Computed values

formula, symmetry, case, experiment, theory, remark, result
HfPdAgCd, F-43m, -, -, LAK, -, formation enthalpy -0.16 eV atom⁻¹
TaRh2Al, I4/mmm, -, -, HSE, -, density of states within about 0.2 eV of the Fermi energy 0.141 states/eV per atom
Na2CoSnI6, R3, -, -, HSE, "doubtful: the run may have ended in a false, metastable or unconverged electronic or spin state", largest local magnetic moment (spin contribution) 1.904 μB
Sc4HfTiIn6, I4/mmm, "+2.25% (001) biaxial strain, out-of-plane dimension fixed", -, r²SCAN, doubtful: two programs disagree under PBEsol, net magnetization 0.28 μ_B/atom
trigonal lithium metaniobate, -, -, "refractive index = 2.286 (trigonal, at 633 nm)", G0W0+BSE, -, binding energy E_b of the lowest-energy direct exciton 0.720 eV; energy of the first bright exciton 5.189 eV; n at 589 nm including e–h interaction 2.272
tellurobismuthite (dibismuth tritelluride), -, -2.4% strain applied along the [1-100] axis, unstrained Bi2Te3 (R-3m): volume = 33.95 Å³/atom (diffraction), r2SCAN+D3(BJ), -, volume 34.7 A^3/atom
NaCdPS4, I-4, -, -, DFT-LDA, -, calculated E_gap 2.75 eV
BeAg2SnS4, I-42m, -, -, TPSS, -, calculated E_gap 0.58 eV
zinc-blende cadmium(II) telluride, F-43m, -, band gap = 1.56 eV (bulk), HSE06@PBE, -, calculated E_gap 1.45 eV
Cs2AgTaSe4, Fddd, +2% strain applied along the [010] axis, -, PET-MAD-S 1.6 (machine-learned potential), -, volume 36.1 A^3/atom
SrPb2SnTe4, P4/mmm, -, -, r²SCAN, -, formation enthalpy -0.81 eV atom⁻¹
HgRhNiIn, F-43m, -, -, GGA-PBEsol, without LO-TO splitting, highest phonon wavenumber at q = 0 (without LO–TO splitting) 183 cm⁻¹